First-principles data

In experiments on TlAgTe2 (I-4m2), a = 3.92, c = 15.22 Å (298 K). According to r²SCAN+rVV10, TlAgTe2 (I-4m2) has a lattice parameter a of 3.516 angstrom and a unit cell dimension c of 18.803 angstrom.

In experiments on YS (Fm-3m), a = 5.466 Å (NaCl type). According to vdW-DF3-opt2, rock-salt YS (Fm-3m) has a lattice parameter a of 5.493 angstrom.

When CsO2 (I4/mmm) is measured, a = 6.29 Å (CaC2 type, larger face-centred tetragonal cell). According to PBE, tetragonal CsO2 (I4/mmm) has a lattice parameter a of 4.464 angstrom.

Measurements on SnSe (Pnma) find a = 11.5, b = 4.1, c = 4.4 Å (orthorhombic, Pnma setting, powder X-ray diffraction, on the paper's own axes). According to revPBE, α-SnSe (#62) has a lattice parameter a of 12.079 angstrom, a b-axis length of 4.219 angstrom and a unit cell dimension c of 4.720 angstrom.

When ThO2 (Fm-3m) is measured, a = 5.599 Å (fluorite, powder, 293 K, X-ray diffraction). According to r2SCAN, cubic ThO2 (#225) has a lattice parameter a of 5.603 angstrom.

In the lab, CdSe (F-43m) shows a = 6.05 Å (sphalerite, 298 K). According to revPBE+D3, zinc-blende CdSe (F-43m) has a lattice parameter a of 6.088 angstrom.

In experiments on CuZn (Pm-3m), a = 2.945 Å (CsCl type). According to r²SCAN+rVV10, beta-brass (CuZn) has a lattice parameter a of 2.906 angstrom.

Experiment gives K2Si4O9 (P63/m) a = 6.612, c = 9.51 Å (diffraction). According to optB86b-vdW, K2Si4O9 (P63/m) has a lattice parameter a of 6.624 angstrom and a unit cell dimension c of 9.590 angstrom.

Experiment gives TiSi (Pnma) a = 6.55, b = 3.64, c = 4.99 Å (published cell of synthetic TiSi, on the paper's own axes). At the PBE level, FeB-type TiSi (#62) shows a lattice parameter a of 6.536 angstrom, a b-axis length of 3.645 angstrom and a unit cell dimension c of 5.010 angstrom.

In the lab, CsGdCdSe3 (Cmcm) shows a = 4.278, b = 15.832, c = 11.155 Å (153 K, diffraction, on the paper's own axes). According to r²SCAN+D3, orthorhombic CsGdCdSe3 (#63) has a lattice parameter a of 4.282 angstrom, a b-axis length of 15.844 angstrom and a unit cell dimension c of 11.163 angstrom.

In experiments on AuTeI (P21/c), a = 7.313, b = 7.624, c = 7.255 Å (crystal structure determination, on the paper's own axes). According to vdW-DF2, monoclinic AuTeI (#14) has a lattice parameter a of 7.668 angstrom, a b-axis length of 8.162 angstrom, a unit cell dimension c of 7.645 angstrom and a crystallographic angle β of 107.05 °.

Experimentally, BaAg2SnS4 (I222) has a = 6.885, b = 7.122, c = 8.136 Å (single crystal, single-crystal X-ray diffraction, on the paper's own axes). At the PBE0 level, orthorhombic BaAg2SnS4 (#23) shows a lattice parameter a of 6.850 angstrom, a b-axis length of 7.281 angstrom and a unit cell dimension c of 8.215 angstrom.

In experiments on FeF2 (P42/mnm), a = 4.679, c = 3.304 Å (rutile). According to r2SCAN, rutile-type FeF2 has a lattice parameter a of 4.653 angstrom and a unit cell dimension c of 3.327 angstrom.

As measured, SrMg3SiN4 (I41/a) has a = 11.495, c = 13.512 Å (293 K, diffraction). At the r²SCAN+D4 level, tetragonal SrMg3SiN4 (#88) shows a lattice parameter a of 11.485 angstrom and a unit cell dimension c of 13.510 angstrom.

Experiment gives PtGe (Pnma) a = 5.75, b = 3.72, c = 6.11 Å (powder, X-ray diffraction, on the paper's own axes). At the B3LYP level, MnP-type PtGe (Pnma) shows a lattice parameter a of 5.929 angstrom, a b-axis length of 3.745 angstrom and a unit cell dimension c of 6.243 angstrom.

Experiment gives Bi2Hg3S2Cl8 (C2/m) a = 12.938, b = 7.383, c = 9.261 Å (on the paper's own axes). According to revPBE, monoclinic Bi2Hg3S2Cl8 (#12) has a lattice parameter a of 13.415 angstrom, a b-axis length of 7.765 angstrom, a unit cell dimension c of 9.837 angstrom and a crystallographic angle β of 114.42 °.